{"compound": "BiSb(11-20) slab", "space_group": "#160", "system": "6.7 Å slab", "method": "HSE06", "remark": "doubtful: the step to a band edge, which was taken from another method's bands, may not hold here", "ionization energy [eV]": 4.70}
{"compound": "InP", "system": "(110)-oriented film, thickness ~8 Å, N replacing the outermost P atoms", "method": "GGA-PBE", "ionization energy [eV]": 4.83}
{"compound": "HfZrO4(010) slab", "space_group": "#59", "system": "5.4 Å slab", "method": "GGA-PBE", "ionization energy [eV]": 4.62}
{"compound": "monoclinic CaC2-II(010) slab", "system": "8.2 Å slab", "method": "LDA", "ionization energy [eV]": 5.59}
{"compound": "HgTe", "system": "(110)-oriented film, thickness ~7 Å, S replacing the outermost Te atoms", "method": "LDA", "ionization energy [eV]": 5.66}
{"compound": "Ca3BN3(110) slab", "space_group": "#123", "system": "10.1 Å slab", "method": "optB88-vdW", "ionization energy [eV]": 2.66}
{"compound": "SnGeO4(100) slab", "space_group": "#119", "system": "7.8 Å slab", "method": "RPBE", "ionization energy [eV]": 6.52}
{"compound": "MgCdZnO3(11-20) slab", "space_group": "#156", "system": "10.1 Å slab", "method": "HSE06@PBE", "ionization energy [eV]": 6.79}
{"compound": "Ge3N4", "system": "(0001) film, about 8 Å thick, with Sb for the outermost N", "method": "HSE06@PBE", "ionization energy [eV]": 5.71}
{"compound": "ilmenite-type ZnSnO3(0001) slab", "system": "14.3 Å slab", "method": "WC", "ionization energy [eV]": 6.76}
{"compound": "alpha-GeS", "system": "2D form, thickness of 2 layers", "method": "vdW-DF-cx", "ionization energy [eV]": 4.99, "expt.": "GeS (orthorhombic (GeS-type, Pnma)): ionisation energy = 5.7 eV (photoemission)"}
{"compound": "rock-salt BaO(001) slab", "space_group": "#225", "system": "8.4 Å slab", "method": "rev-vdW-DF2", "ionization energy [eV]": 3.34, "expt.": "BaO (Fm-3m): ionisation energy = 5 eV (photoemission threshold)"}
{"compound": "zinc-blende CdTe", "space_group": "F-43m", "system": "(110) surface, 18.4 Å film", "method": "GGA-PBE", "ionization energy [eV]": 5.20, "expt.": "ionisation energy = 5.79 eV (single crystal, (110) face, 1x1 surface)"}
{"compound": "Hf3Se5S", "space_group": "P31m", "system": "sheet, 1 layer", "method": "rSCAN", "ionization energy [eV]": 6.05}
{"compound": "Mg3Br5Cl", "system": "2D form", "method": "HSE06", "ionization energy [eV]": 8.19}
{"compound": "SiGe3H", "system": "2D form", "method": "GGA-PBEsol", "ionization energy [eV]": 4.27}
{"compound": "SnZnS2", "system": "2D form", "method": "WC", "remark": "doubtful", "ionization energy [eV]": 6.08}
{"compound": "cubic SrF2", "space_group": "Fm-3m", "system": "(111) surface, 13.3 Å film", "method": "PBE+D4", "ionization energy [eV]": 7.71, "expt.": "SrF2 (Fm-3m): ionisation energy = 10.96 eV (printed as work function, Fermi energy plus half the gap)"}
{"compound": "Föppl-structure LiO(11-20) slab", "system": "7.9 Å slab", "method": "r²SCAN", "ionization energy [eV]": 4.84}
{"compound": "KLiAu2S2", "space_group": "Amm2", "system": "(010) surface, 5.9 Å film", "method": "GGA-PBE", "remark": "doubtful: the cells may differ in a second way, such as a distortion that only some of them made, so their differences needn't come from the stated change", "ionization energy [eV]": 4.70}
{"compound": "GaTe", "system": "2D form", "method": "rSCAN", "ionization energy [eV]": 5.55}
{"compound": "Al4As3Sb", "space_group": "Cm", "system": "(010) surface, 10.4 Å film", "method": "HSE06@PBE", "ionization energy [eV]": 5.53}
{"compound": "β-InSe", "space_group": "P63/mmc", "system": "sheet, 2 layers", "method": "LDA", "ionization energy [eV]": 5.74}
{"compound": "Bi2O2Se(100) slab", "space_group": "#139", "system": "3.9 Å slab", "method": "GGA-PBE", "ionization energy [eV]": 4.97, "expt.": "Bi2O2Se (I4/mmm): ionisation energy = 5.1 eV (n-type, valence band level)"}